First-principles data

Q: What does PBE give for cubic ordered GaAs0.75P0.25 in P-43m?
A: The cell volume per atom is 23 Å³ per atom.

Task: estimate the PBE result for monoclinic Mn3Nb3Li4Te2O16 in Cm (+2.4% uniaxial strain along [010]) (remark: not the ground state).
Answer: cell volume per atom 13 Å³ per atom

Task: estimate the SevenNet-l3i5 (machine-learned potential) result for cubic lead zirconium oxide.
Answer: cell volume per atom 15 Å³ per atom
In the lab, PbZrO3 (Pbam) shows a volume of 14.25 Å³/atom (300 K, diffraction).

Q: What does SevenNet-0 (machine-learned potential) give for orthorhombic Ir2RuTiO8 in Cmm2 (+0.8% uniaxial strain along [010])?
A: The cell volume per atom is 11 Å³ per atom.

Task: estimate the r2SCAN result for monoclinic VTi3Hf2N6 in Cm (+1.5% uniaxial strain along [001]).
Answer: cell volume per atom 10 Å³ per atom

Q: What does PBEsol give for tetragonal SnTiSr2O6 in P4/mmm (at 4 GPa)?
A: The cell volume per atom is 12 Å³ per atom.

Q: What does PBEsol give for spinel nickel orthogermanate (-1.6% biaxial strain in the (001) plane)?
A: The cell volume per atom is 10 Å³ per atom.

Q: What does MACE-MPA-0 (machine-learned potential) give for tetragonal ZrHfGe2O8 in I-4 (-3% biaxial strain in the (001) plane)?
A: The cell volume per atom is 10 Å³ per atom.